Calculated properties

PdIr₃SiGe₃ (Pm) was studied in DFT (PBE), where its density of states within about 0.2 eV of the Fermi level equals 0.320 states/eV per atom.
Within DFT (PBE), ZrW₂N₃ (C2/m) is found to have a density of states within about 0.4 eV of the Fermi level of 0.516 states/eV per atom.
Within DFT (PBE), WAl₃ (I4/mmm) is found to have a density of states within about 0.2 eV of the Fermi level of 0.682 states/eV per atom and a mean Fermi velocity of 3.723 10⁵ m/s.
Ti₂MoRu₃Si₃ (Amm2) was studied in PET-OMAD-S (machine-learned potential), where its volume equals 14 Å³ per atom.
GaAlBN₃ (P3m1) was studied in PET-OMAD-S (machine-learned potential), where its formation energy equals -0.8 eV per atom.
ZnLi (Pm3̄m) was studied in DFT (PBEsol), where its density equals 4.261 g/cm³, its mean distance to the nearest neighbour equals 2.635 Å, its lattice constant a equals 3.043 Å and its mean distance from the Zn site to its 8 nearest neighbours equals 2.635 Å.
Within WC, Pt₂BeGa (Fm3̄m) is found to have a volume of 13 Å³ per atom.
TaCrN₂ (P6̄m2) was studied in MACE-MPA-0 (machine-learned potential), where its elastic constant C44 equals 54.51 GPa, its Poisson's ratio (Hill average) equals 0.273, its longitudinal speed of sound in a polycrystal equals 5.645 km/s, its transverse speed of sound in a polycrystal equals 3.154 km/s and its elastic Debye temperature equals 484.5 K.
Within PET-OMat-S (machine-learned potential), In4GaAs2Sb3 (R3m) (+2% biaxial strain in the (001) plane) is found to have a volume of 34 Å³ per atom.
Within MACE-MPA-0 (machine-learned potential), Ta₃Ru₃Ge₂Si (P6̄) (remark: without LO-TO splitting) is found to have a highest zone-center phonon frequency of 380 cm⁻¹.
Within PET-OMat-S (machine-learned potential), Cs₂MoNaF₆ (Fm3̄m) ((111) biaxial strain, ε∥ = +2.4%, ε⊥ = 0) (remark: without LO-TO splitting) is found to have a highest zone-center phonon frequency of 458 cm⁻¹.
Within DFT (PBE), orthorhombic ZnSiN₂ ((010) biaxial strain, ε∥ = +2%, ε⊥ = 0) is found to have a static dielectric constant of 11.
In the lab, AuTe2Cl (Cmcm) shows a volume of 26.16 Å³/atom (diffraction). Within DFT (r2SCAN), AuTe₂Cl (Cmcm) is found to have a volume of 27 Å³ per atom.
Heusler TiAlRu₂ (Fm3̄m) was studied in DFT (PBEsol), where its lowest optical phonon at the zone centre (negative if imaginary) equals 190.4 cm⁻¹.
Within DFT (PBEsol), Bi4PO4Br (C2/m) is found to have a density of 9.037 g/cm³, a mean distance to the nearest neighbour of 2.401 Å, a lattice constant a of 12.50 Å, a lattice constant b of 3.834 Å, a lattice constant c of 8.008 Å and a β of the conventional cell of 104.6 °.
Within DFT (LDA), Ag₂CoBi (Fm3̄m) (lattice parameters set to Ag₂CoSn values) (remark: doubtful) is found to have a density of states within about 0.2 eV of the Fermi level of 0.999 states/eV per atom, a mean Fermi velocity of 2.650 10⁵ m/s and a spin polarisation near the Fermi level of -49.38 %.